DFT results

| Compound | Symmetry | Case | Theory | Remark | Result | experiment |
|---|---|---|---|---|---|---|
| Hf₃Nb₂C₃N₂ | I4/mmm | (001)-oriented surface, film 11.3 angstroms in thickness | r²SCAN | - | workfunction 3.51 eV | - |
| magnesium cadmium zinc telluride MgCdZn₂Te₄ | R3m | (112̄0)-oriented surface, film 4.4 angstroms in thickness | r²SCAN+D3(BJ)-ATM | - | electron affinity χ 2.95 eV | - |
| ScPd | Pm-3m | - | WC | - | mean density of states in a window of roughly ±0.4 eV centred on EF 0.719 states/eV per atom | - |
| Rh-Co-Ga compound Rh₃CoGa₄ | P4/mmm | (110)-oriented surface, film 4.2 angstroms in thickness | HSE | - | net spin moment 0.16 μB/atom | - |
| fergusonite LaNbO₄ | - | P_O center (site 2 of 2), substituted fraction x = 1/16 | PBE0 | doubtful | computed max. energy gap near EF 2.326 eV | undoped LaNbO4 (monoclinic fergusonite, C2/c): band gap 4.35 eV (powder, UV-vis diffuse reflectance) |
| indium gold antimonide InAu₂Sb | P6̄m2 | (112̄0)-oriented surface, film 4.3 angstroms in thickness | r²SCAN | - | surface formation energy 0.58 J m⁻² | - |
| barium calcium bismuth oxide Ba₂CaBiO₆ | R3̄ | (112̄0)-oriented surface, film 12.3 angstroms in thickness | HSE | doubtful: it includes the strain energy of another functional's geometry | surface formation energy 0.77 J m⁻² | - |
| Ti-Fe-Rh compound Ti₄FeRh | P4/mmm | - | vdW-DF2 | doubtful: it includes the strain energy of another functional's geometry | formation energy per atom -0.41 eV per atom | - |
| Mg-Ni compound MgNi | P6₃/mmc | (101̄0)-oriented surface, film 12.9 angstroms in thickness | GGA-PBEsol | - | surface formation energy 1.58 J m⁻² | - |
| Ba-Mg-Bi compound BaMg₂Bi₂ | I4/mmm | (101)-oriented surface, film 17.6 angstroms in thickness | HISS | - | ionization potential (IP) 4.74 eV | - |
| SrHgO2 | R-3m | (11-20) surface, 11.5 Å film | HLE17 | - | ionization potential (IP) 5.65 eV | - |
| 15R-SiC | - | Mo_Si center (site 5 of 5), dopant: Mo, 2.86% | r²SCAN | doubtful | largest local magnetic moment (spin contribution) 1.111 μ_B | - |
| tantalum tungsten molybdenum nitride Ta₂W₂MoN₅ | P6̄m2 | Zr_Ta center, substituted fraction x = 1/8 | SevenNet-0 (machine-learned potential) | - | energy of substitution -0.96 eV | - |
| SrSnZnSb2 | Cmc21 | - | r²SCAN | - | volume per atom 29.9 Å³ per atom | - |
| Zn₂STe | Cm | Bi_Te center (site 2 of 3), substituted fraction x = 1/9 | r²SCAN | - | energy of substitution 1.97 eV | - |
| MgZrAg | P4/nmm | (110) surface, 11.6 Å film | r²SCAN | - | workfunction 3.96 eV | - |
| Si₃Ge₂Sn | I4̄m2 | - | GGA-PBEsol | - | bulk modulus B 74 GPa | - |
| Ag-Al compound AgAl | C2/m | (100)-oriented surface, film 8.2 angstroms in thickness | GGA-PBEsol | - | computed energy gap 0.00 eV | - |
| Cd₈S₅Te₃ | Cm | neutral V_Te center (site 3 of 3), 32 atoms per supercell | HSE | - | computed max. energy gap near EF 1.218 eV; computed electronic gap between occupied and empty levels 1.218 eV | - |
| ThCr2Si2-type BaRh₂As₂ | - | - | GGA-PBEsol | - | formation energy per atom -0.84 eV per atom | - |
| potassium nickel fluoride K₂NiF₆ | Fm3̄m | - | HISS | - | computed max. energy gap near EF 5.610 eV; computed electronic gap between occupied and empty levels 5.610 eV | - |
| barium nickel germanide BaNiGe | P4/nmm | (101)-oriented surface, film 11.3 angstroms in thickness | LDA | - | computed energy gap 0.00 eV | - |
| TaW3S3Se5 | Cm | neutral Ta interstitial, 24-atom cell, from the pure elements | rVV10 | doubtful: the cells may differ in a second way, such as a distortion that only some of them made, so their differences needn't come from the stated change | ΔEf 1.95 eV | - |
| tantalum niobium phosphide Ta₂NbP | - | film, in (010) orientation,, film thickness ~14 Å, plane indexed on the ordered lattice | GGA-PBEsol | - | workfunction 4.49 eV | - |